Within PBEsol, magnesium rhodium copper oxide (Mg2RhCuO6) (space group R3) is found to have a N(E) within ~0.2 eV of EF of 0.628 states/eV per atom.
Within PBEsol, NiSn8 (space group P-62m) is found to have a calculated bandgap of 0.00 eV.
MoZrSi2C4 (space group P3m1) was studied in MS-PBEl, where its calculated bandgap equals 0.00 eV.
CuCaAsF (space group P4/nmm) (ε_[100] = -0.5%, uniaxial) was studied in r2SCAN+D3(BJ), where its V/N equals 16.0 Å3/atom.
Within r²SCAN, silver vanadium selenide (Ag3VSe4) (space group Ima2) (remark: doubtful: it includes the strain energy of another functional's geometry) is found to have an energy relative to the ordered P-43m structure of 138.7 meV/atom.
Within WC, potassium hexafluoroantimonate(V) (space group Fm-3m) is found to have an effective mass of electrons of 1.19 m_0.
Ga2AgPSe2 (space group I-4m2) was studied in HSE06+BSE, where its median photon energy of the optical transitions equals 4.433 eV.
W4S7Te (space group P3m1) was studied in GFN1-xTB (tight binding), where its elastic stiffness constant C33 equals 101.8 GPa, its elastic stiffness constant C44 equals 16.58 GPa and its νH equals 0.236.
Within PBEsol, gallium ferrite (space group P6_3/mmc) (AFM ↑↓↑↓) is found to have a mean NN distance of 1.950 angstrom.
Within PET-MAD-S 1.6 (machine-learned potential), Y2Pt intermetallic (space group Pnma) is found to have a formation enthalpy of -1.01 eV atom⁻¹.
Within r²SCAN, elemental silver (space group Im-3m) is found to have a N(E) within ~0.2 eV of EF of 0.271 states/eV per atom, an average Fermi velocity of 14.43 10⁵ m/s, an elastic stiffness constant C11 of 94.43 GPa, an elastic stiffness constant C12 of 103.9 GPa and an elastic stiffness constant C44 of 57.08 GPa.
ordered Ga0.25Al0.75P0.5Sb0.5 (space group Cm) was studied in AM05, where its calculated minimum direct band gap equals 0.451 eV.
tellurium dioxide (space group Fdd2) was studied in revM06, where its calculated minimum direct band gap equals 7.106 eV. Experiment gives TeO2 (alpha-TeO2 (paratellurite), P41212) a smallest direct gap of 3.79 eV (powder, diffuse reflectance spectroscopy).
perovskite lanthanum titanium trioxide (space group Pnma) (ε_[001] = +1.6%, uniaxial) was studied in r²SCAN, where its N(E) within ~0.4 eV of EF equals 0.487 states/eV per atom, its energy relative to the unstrained structure equals 1.632 meV/atom and its σ (uniaxial, tension positive) equals 2.820 GPa.
Within PBEsol+DMFT, palladium disulfide (space group Pnnm) (biaxial ε∥ = +2.4%, (100) plane) is found to have a highest long-lived on-site d-electron moment in the paramagnetic (PM) phase of 0.119 μ_B, a maximum equal-time d-shell moment of 0.911 μ_B and a quasiparticle mass enhancement of 1.157.
Within PBEsol, Pb3SeTe2 (space group I4/mmm) is found to have a V/N of 31.8 Å3/atom.
Within r2SCAN+rVV10, beta-tin(II) selenide (space group Cmcm) (ε_[001] = +1%, uniaxial) is found to have a V/N of 26.7 Å3/atom. Experiment gives unstrained SnSe (Fm-3m) a volume of 27.27 Å³/atom (diffraction).
Within HSE06, cesium gallium selenide (CsGaSe3) (space group Cc) is found to have a calculated minimum direct band gap of 2.896 eV. Experiment gives CsGaSe3 (monoclinic, one-dimensional chains with diselenide units, P21/c) a band gap of 2.17 eV (powder, UV/vis diffuse reflectance).
potassium tantalum oxide (KTaO2) (space group R3m) was studied in RPA@r2SCAN (remark: doubtful: it includes the strain energy of another functional's geometry), where its formation enthalpy equals -2.25 eV atom⁻¹.
FeAg2Cu3Sn6 intermetallic (space group P3m1) was studied in rSCAN, where its N(E) within ~0.4 eV of EF equals 0.422 states/eV per atom, its spin polarization near the Fermi level equals -17.12 % and its maximum local spin moment equals 2.541 μ_B.
Within r2SCAN+SOC, indium palladium telluride (InPd6Te) (space group P4/mmm) is found to have a V/N of 16.3 Å3/atom.
Within PET-OMat-S (machine-learned potential), IrPtPd4Au2 intermetallic (space group I4/mmm) is found to have a Voigt–Reuss–Hill shear modulus of 52.76 GPa, a modulus of elasticity (Hill average) of 144.0 GPa, an elastic stiffness constant C11 of 231.8 GPa, an elastic stiffness constant C12 of 153.2 GPa, an elastic stiffness constant C13 of 154.1 GPa and an elastic stiffness constant C33 of 212.2 GPa.
Within HSE06, CaGeTe2 (space group Fd-3m) is found to have a ρ of 5.129 g/cm³, a mean NN distance of 3.065 angstrom and a cell parameter a of 12.40 angstrom.
FrRb2NbTe4 (space group I-42m) was studied in HSE06, where its calculated minimum direct band gap equals 1.863 eV and its hole effective mass (harmonic mean over directions) equals 0.917 m_0.
CdLi2SiS2Se2 (space group Cc) (biaxial ε∥ = +1.5%, (001) plane) was studied in HSE06, where its calculated minimum direct band gap equals 2.905 eV.
Within r2SCAN-L, Zr3Au2In (space group P4/mmm) (+2% uniaxial strain along [001], other dimensions held) (remark: doubtful) is found to have an energy relative to the unstrained structure of 3.952 meV/atom.
Hf3GeO8 (space group I-42m) (using the Hf3SiO8 cell parameters) was studied in r²SCAN, where its calculated minimum direct band gap equals 5.515 eV.
Ga4AgCuAs2Te4 (space group C222) (external pressure of 2 GPa) was studied in HSE06, where its calculated minimum direct band gap equals 0.868 eV.
manganese nickel germanide (MnNi4Ge6) (space group I-42m) was studied in r²SCAN, where its polycrystalline shear wave velocity equals 2.262 km s⁻¹ and its ΘD (elastic) equals 307.4 K.
Sn3S2Se4 (space group P3m1) was studied in LDA, where its hole effective mass (harmonic mean over directions) equals 0.554 m_0.
CrFe2Ru (space group I4/mmm) was studied in vdW-DF (remark: doubtful), where its N(E) within ~0.2 eV of EF equals 1.041 states/eV per atom, its average Fermi velocity equals 3.495 10⁵ m/s, its spin polarization near the Fermi level equals -40.27 % and its maximum local spin moment equals 1.224 μ_B.
cadmium mercury zinc sulfide (Cd4HgZnS6) (space group P3m1) was studied in PBEsol, where its minimum optical phonon frequency ω_min at the Γ point (imaginary modes negative) equals 22.28 1/cm.